Calculated properties

According to HSE06+D3(BJ), a 2D form of CuO₄S [P2₁/m] (thickness of 3 layers) (remark: not the ground state) has an E_vac − E_VBM of 9.05 eV. According to LDA, a (001)-oriented surface of N₄OSr₈ [F-43m] (thickness t = 5.4 Å) (remark: doubtful: it includes the strain energy of another functional's geometry) has a specific surface energy of 0.46 J/m². According to MS2, Cd₂OS [I-42d] has a theoretical VBM–CBM gap of 0.43 eV. At the HSE06 level, a mercury-on-aluminum substitution (Hg_Al) (6-fold site) in Al₇Nb₆ [R-3m] (sublattice concentration 1/28) shows a substitution energy of 0.48 eV. According to HSE06, a neutral nitrogen antisite on the carbon site (N_C) in CN₂Nb₃ [Cmc2₁] (24-atom supercell, referenced to the pure elements) (remark: doubtful: it includes the strain energy of another functional's geometry) has a formation energy E_f of -1.28 eV. According to PBEsol+DMFT, ScHfIrCo [F-43m] has a maximum long-time d-shell magnetic moment in the paramagnetic phase of 0.612 Bohr magnetons, a largest unscreened (instantaneous) d-shell local moment of 1.496 Bohr magnetons and a quasiparticle mass renormalization of 1.817. At the r²SCAN+D3(BJ) level, full-Heusler AuBa₂Sb shows an atomic volume of 34.5 Å3/atom. At the r2SCAN level, a (110)-oriented surface of In₃Sr₄Zn [P4/mmm] (thickness t = 13.9 Å) shows a WF of 2.97 eV. At the r2SCAN level, an aluminum-on-niobium substitution (Al_Nb) in alpha-NbPd₃ (sublattice concentration 1/9) shows a substitution energy of -0.67 eV. At the HSE06 level, a (10-10)-oriented film of ORb₂ (thickness ≈ 14 Å, K substituted for the outermost Rb) shows an EA of 1.21 eV. At the r2SCAN level, AlNi₃TlY [Imma] shows an atomic volume of 16.2 Å3/atom. At the HSE06 level, a (11-20)-oriented surface of GdO₂Rb [R-3m] (thickness t = 3.5 Å) shows a theoretical VBM–CBM gap of 3.12 eV. According to r2SCAN, a (010)-oriented surface of CoGe₄Mo [Pmc2₁] (thickness t = 16.1 Å) (remark: doubtful: the cells may differ in a second way, such as a distortion that only some of them made, so their differences needn't come from the stated change) has a WF of 4.33 eV. According to SevenNet-0 (machine-learned potential), a (001)-oriented surface of PbSr₂ [Pnma] (thickness t = 15.1 Å) has a specific surface energy of 0.42 J/m². At the r2SCAN level, Pb substituting for Al (12-fold site) in CaRhAl5 [P4/mmm] (1 in 20) shows a D(E) averaged from about 0.4 eV below to about 0.4 eV above E_F of 0.304 states/eV per atom. According to r2SCAN, a neutral vacancy on the aluminum sublattice (V_Al) in ordered In₀.₅Al₀.₅P₀.₅As₀.₅ [I2₁2₁2₁] (32-atom supercell) has a mean outward relaxation of the nearest neighbours around the defect of -0.136 Å and a displacement d_max of the most displaced host atom of 0.218 Å. At the r2SCAN level, a neutral vacancy on the hafnium sublattice (V_Hf) in Fe₄HfTa [F-43m] (24-atom supercell) shows a mean outward relaxation of the nearest neighbours around the defect of -0.061 Å and a displacement d_max of the most displaced host atom of 0.202 Å. At the HSE12s level, B₂La₃Pt₉Zn [P-3m1] shows a D(E) averaged from about 0.4 eV below to about 0.4 eV above E_F of 0.171 states/eV per atom. According to r2SCAN, a (100)-oriented surface of Au₂Pd₅Sb [I4/mmm] (thickness t = 6.1 Å) has a mean nearest-neighbour distance of 2.727 Å, a slab thickness between the outermost nuclei of 4.226 Å and a minimum interatomic distance of 2.684 Å. According to r2SCAN, a neutral iodine antisite on the bromine site (I_Br) in Br₂IK [R-3m] (28-atom supercell, referenced to the pure elements) has a formation energy E_f of 0.33 eV. According to rVV10, an iron-on-germanium substitution (Fe_Ge) in GeS₂ [P4₂/nmc] (sublattice concentration 1/8) has a total spin magnetic moment of the cell of 2 Bohr magnetons and a maximum local spin moment of 1.460 Bohr magnetons. At the r2SCAN level, a neutral O interstitial in Ag4Cu3 [I4mm] (35-atom cell) shows a D(E) averaged from about 0.4 eV below to about 0.4 eV above E_F of 0.250 states/eV per atom. According to PBEsol, Al₂PtSr [R-3m] has a D(E) averaged from about 0.2 eV below to about 0.2 eV above E_F of 0.718 states/eV per atom, a mean magnitude of the group velocity on the Fermi surface of 4.100 10⁵ m/s, a G_Hill of 36.91 GPa, an E_VRH of 93.28 GPa, a single-crystal elastic constant C11 of 183.9 GPa and a single-crystal elastic constant C12 of 54.55 GPa. When AgNCO (P21/m) is measured, a = 5.474, b = 6.378, c = 3.417 Å (neutron powder diffraction, on the paper's own axes). At the rev-vdW-DF2 level, AgNCO [P21/m] (remark: doubtful) shows a lattice constant a of 3.910 Å.